First-principles data

formula, space group, case, theory, remark, result, experiment
elemental potassium, -, "(111) film, about 12 Å thick", DFT-PBE, doubtful, density of states within about 0.2 eV of the Fermi level 0.878 states/eV per atom, -
K2Na3Cl5, I4/mmm, -, DFT (r2SCAN), without LO-TO splitting, top optical phonon 238 cm⁻¹, -
HfZrN2, P-6m2, "Ti incorporated on the Zr sublattice, 1 in 9", DFT (r2SCAN), -, lattice constant a 3.147 Å; lattice constant c 5.438 Å; mean distance from the doped site to its 6 nearest neighbours 2.245 Å; change in volume per atom -1.038 %, -
GeSi2, P3m1, -, GFN1-xTB (tight binding), -, calculated widest gap near the Fermi level 0.373 eV; calculated gap between filled and empty levels 0.373 eV, -
α-gallia, -, "(0001) slab, 9.0 Å film", RPBE+D3, -, ionization potential 6.91 eV, -
PtTe2, P-3m1, "(10-10) surface, 10.5 Å film", DFT-PBEsol, -, work function 4.88 eV, "PtTe2 (1T, P-3m1): work function = 4.65 eV (single crystal, (001) face, ultraviolet photoelectron spectroscopy)"
CaAl2Si2, P-3m1, "(11-20) slab, 4.2 Å film", RPBE, doubtful: it includes the strain energy of another functional's geometry, surface energy 0.79 J/m², -
ε-InSe, P-6m2, "sheet, 3 layers", HSE06@PBE, -, calculated smallest direct gap 1.370 eV, "InSe (P-6m2): optical gap = 1.9 eV (film, 2 layers, 300 K, photoluminescence)"
InGaSeTe, R3m, "sheet, 1 layer", PBE+D3(BJ), -, energy of formation -0.32 eV per atom, -
orthorhombic barium dichloride, Pnma, "(001) slab, 9.4 Å film", PBE0@PBE, -, electron affinity 0.99 eV, -
GaAlN2, -, "(11-20) film, about 8 Å thick", DFT-PBEsol, -, ionization potential 5.76 eV, -
Ta2VC3, I4/mmm, -, DFT-PBE, -, density of states within about 0.2 eV of the Fermi level 0.393 states/eV per atom, -
Ni3In2Bi2, C2/m, -, DFT-PBE, -, volume 20.2 Å³ per atom, -
SnGe2, P3m1, "neutral Sn vacancy (site 1 of 2), 24-atom cell, Sn-rich", PET-OMAD-S (machine-learned potential), -, defect formation energy 2.26 eV, -
BaNb2O6, P-31m, -, DFT-PBE, -, density 4.859 g/cm³; mean distance to the nearest neighbour 2.082 Å; lattice constant a 5.377 Å; lattice constant c 5.720 Å; mean distance from Nb to its 6 nearest neighbours 2.000 Å, BaNb2O6 (phase not stated): density = 5.44 g/cm³
RbLiS, P4/nmm, "Sb substituting for S, 1 in 8", DFT (LDA), doubtful: it includes the strain energy of another functional's geometry, substitution energy 3.69 eV, -
NiAsP, Pca2_1, -, PET-OMat-S (machine-learned potential), -, energy of formation -0.30 eV per atom, -
LaSi2NbO8, I-4m2, -, MACE-MPA-0 (machine-learned potential), without LO-TO splitting, top optical phonon 986 cm⁻¹, -
GaAlAsSb, P3m1, "(11-20) surface, 6.2 Å film", HSE06@PBE, -, ionization potential 5.36 eV, -
InGaAl8P10, Pm, -, PET-OMat-S (machine-learned potential), -, energy of formation -0.56 eV per atom, -
ZrTiSeS2O3, -, sheet, DFT-PBEsol, -, electron affinity 4.55 eV, -
NbW2Si6, C2/m, "(100) slab, 4.0 Å film", PET-MAD-S 1.6 (machine-learned potential), -, surface energy 1.83 J/m², -
Nb3MoCN2, I4mm, "(100) slab, 4.4 Å film", DFT-PBEsol, -, calculated band gap 0.00 eV, -
zincblende cadmium(II) sulfide, F-43m, "(110) slab, 4.2 Å film", HSE06@PBE, -, calculated smallest direct gap 2.964 eV, "bulk CdS (zincblende, F-43m): band gap = 2.4 eV (300 K, direct)"